Calculated properties

DFT (PBEsol) gives a (112̄0)-oriented surface of ε-Ni₃N (6.9 Å film) (remark: doubtful) a DOS near EF (about ±0.2 eV) of 0.826 states/eV per atom.

DFT (PBEsol) gives a neutral Si vacancy in Ge4Si in C2/m (30-atom cell) a mean radial shift ⟨Δr⟩ of the defect's first neighbours (negative if inward) of -0.357 angstrom and a maximum host-atom displacement of 0.561 angstrom.

r2SCAN meta-GGA gives Ti₄Fe₈Sn₃C (titanium iron tin carbide) in #221 an atomic volume of 12.5 Å³ per atom.

DFT-LDA gives W₃Pd₃SiGe₂ in #174 (remark: doubtful: the cell and its end members may not have kept one structure) a ΔE_mix vs. P6̄2m WPdGe and P6̄2m WPdSi of -10.35 meV atom⁻¹.

r2SCAN meta-GGA gives the (010) surface of Nb3CN2 in Amm2 (9.1 Å film) a γ_surf of 3.25 J/m².

PBE+D3(BJ) predicts that a (101̄0)-oriented surface of wurtzite GaSb (14.9 Å film) has an IP of 4.41 eV. In experiments on GaSb (F-43m), the ionisation energy is 4.76 eV.

DFT (PBEsol) gives a (0 1 0)-oriented surface of Rb₂Pd₃Se₄ (rubidium palladium selenide) in #70 (8.3 Å film) a work function Φ of 4.41 eV.

r2SCAN meta-GGA gives a neutral O interstitial in Cd2SeTe in P1 (24-atom cell, from the pure elements) (remark: doubtful: it includes the strain energy of another functional's geometry) a defect formation energy of -0.27 eV.

r2SCAN meta-GGA gives a (112̄0)-oriented surface of NbTiN₂ (niobium titanium nitride) in #156 (8.0 Å film) a DOS near EF (about ±0.2 eV) of 0.489 states/eV per atom.

DFT (PBE) gives a (112̄0)-oriented surface of GaAlNP in #160 (8.7 Å film) a mean distance to the closest neighbouring atom of 1.954 angstrom, a film thickness t from the outermost nuclear positions of 7.773 angstrom and a shortest interatomic distance d_min of 1.736 angstrom.

PBE0@PBE gives a (1 0 0)-oriented surface of ZnO (zinc oxide) in #136 (11.1 Å film) an IP of 7.52 eV. In the lab, ZnO (P63mc) shows an ionisation energy of 7.82 eV (photothreshold).

DFT (PBEsol) gives Ge replacing Si (Ge_Si) in Y₅Si₃ (yttrium silicide) in #193 (1 in 12) a unit cell dimension a of 8.376 angstrom, a length of lattice vector c of 6.286 angstrom, a ⟨dNN⟩ (dopant site, 11-fold coordination) of 3.178 angstrom and a ΔV/V (per-atom volumes) of 0.169 %.

DFT-LDA gives an isolated sheet of Pt₃Se₄Te₂ in #156 (1 layer) (remark: doubtful) a DOS near EF (about ±0.2 eV) of 0.252 states/eV per atom.

PET-MAD-S 1.6 (machine-learned potential) gives intermetallic V₂Al₅ in #127 an elastic stiffness c44 of 48.87 GPa.

HSE03 predicts that an isolated sheet of alpha-GeSe (1 layer) has a conduction band minimum below the vacuum level of 3.27 eV. In the lab, GeSe (Pnma) shows an electron affinity of 4.27 eV (ionisation energy less the band gap).

PBE+D3(BJ) predicts that P substituting for S in NbMoS2Se2 in P-6m2 (1 in 8) (remark: doubtful) has a DOS near EF (about ±0.4 eV) of 0.445 states/eV per atom.